First-principles data

| Formula | Space group | System | Method | Remark | Calculated bandgap [eV] | measured |
|---|---|---|---|---|---|---|
| BiSbSe3 | R3m | sheet, 2 layers | HSE06 | - | 0.69 | - |
| MoWO6 | No. 38 | - | LDA | doubtful: the gap is so narrow that the bands may be crossed or inverted | 0.07 | - |
| ZnIrHfCa(110) surface | No. 216 | 4.7 Å thick film | PBE | - | 0.00 | - |
| Cd2PI(11-20) surface | No. 160 | 6.5 Å thick film | PBE+D3 | - | 1.64 | - |
| indium(III) bromide | No. 12 | two-dimensional (2D) nanosheet, 1 monolayer | GLLB-SC | - | 5.01 | - |
| In4PAs2Sb | No. 25 | - | revTPSS | - | 0.00 | - |
| ReLi2Cl6 | No. 148 | two-dimensional (2D) nanosheet, 1 monolayer | PBE+D3(BJ) | - | 1.24 | - |
| SnGe2 | No. 164 | - | PBE | - | 0.00 | - |
| Al2InTlBr8 | No. 2 | - | B3LYP | - | 3.50 | - |
| ilmenite-type zinc metagermanate(11-20) surface | No. 148 | 10.1 Å thick film | PBE | - | 1.69 | - |
| CaBi2 | Cmcm | - | AM05 | - | 0.00 | band gap 0 eV (a metal, no gap) |
| pyrite-type CdS2(001) surface | No. 205 | 6.3 Å thick film | HSE06@PBE | - | 2.20 | - |
| corundum-type In2O3 | R-3c | - | PBE+D3(BJ) | - | 1.17 | optical gap 3.7 eV (corundum (α)) |
| rutile SnO2 | P42/mnm | - | rSCAN | - | 1.65 | band gap 3.6 eV (bulk) |
| cubic cadmium selenide(110) surface | No. 216 | 8.7 Å thick film | HSE06 | - | 2.23 | bulk CdSe (zincblende, F-43m): band gap 1.7 eV (300 K) |
| Fe2WHf | No. 123 | - | PBEsol | - | 0.00 | - |
| zinc-blende CdS | F-43m | (110) surface, 12.4 Å film | PBEsol | - | 1.44 | bulk CdS (F-43m): band gap 2.5 eV |
| diniobium carbide | - | (100)-oriented film, ca. 11 Å thick, outermost niobium exchanged for tungsten | LDA | - | 0.00 | - |
| Li7NaB4O10 | No. 1 | - | PBE | - | 4.48 | - |
| SnSiO4(001) surface | No. 4 | 9.4 Å thick film | PBEsol | - | 2.49 | - |
| SnSi5 | P3m1 | (11-20) surface, 7.9 Å film, hydrogen-capped | PBEsol | - | 1.08 | - |
| vacancy-ordered double perovskite cesium hexachlorostannate(110) surface | - | 7.3 Å thick film | HSE06@PBE | - | 4.32 | bulk Cs2SnCl6 (vacancy-ordered double perovskite, Fm-3m): band gap 3.9 eV |
| In6Al | C2/m | (100) surface, 11.7 Å film | r2SCAN+D3(BJ)-ATM | - | 0.00 | - |
| VNbTaC3 | No. 174 | - | SCAN | - | 0.00 | - |
| PbSb2O6-type SrSb2O6 | P-31m | - | PBEsol | - | 2.96 | band gap 5.0 eV (powder, optical) |
| Al2PAs | R3m | (11-20) surface, 11.9 Å film | HSEsol | - | 1.74 | - |
| ZnCd2Te3(11-20) surface | No. 156 | 9.2 Å thick film | PW91 | - | 1.44 | - |
| NaLuO2 | I41/amd | (001) surface, 5.0 Å film | HSE06 | - | 4.09 | - |
| MgTiAgTl | F-43m | (110) surface, 4.8 Å film | PBE | - | 0.00 | - |
| WTaGe2Si2 | - | (100)-oriented film, film thickness ~8 Å, plane indexed on the ordered lattice, Pt replacing the outermost Ge atoms | RPBE | - | 0.00 | - |
| PtNa2(10-10) surface | No. 194 | 12.7 Å thick film | PBE | - | 0.00 | - |
| GST124 | No. 160 | - | rev-vdW-DF2 | - | 0.23 | - |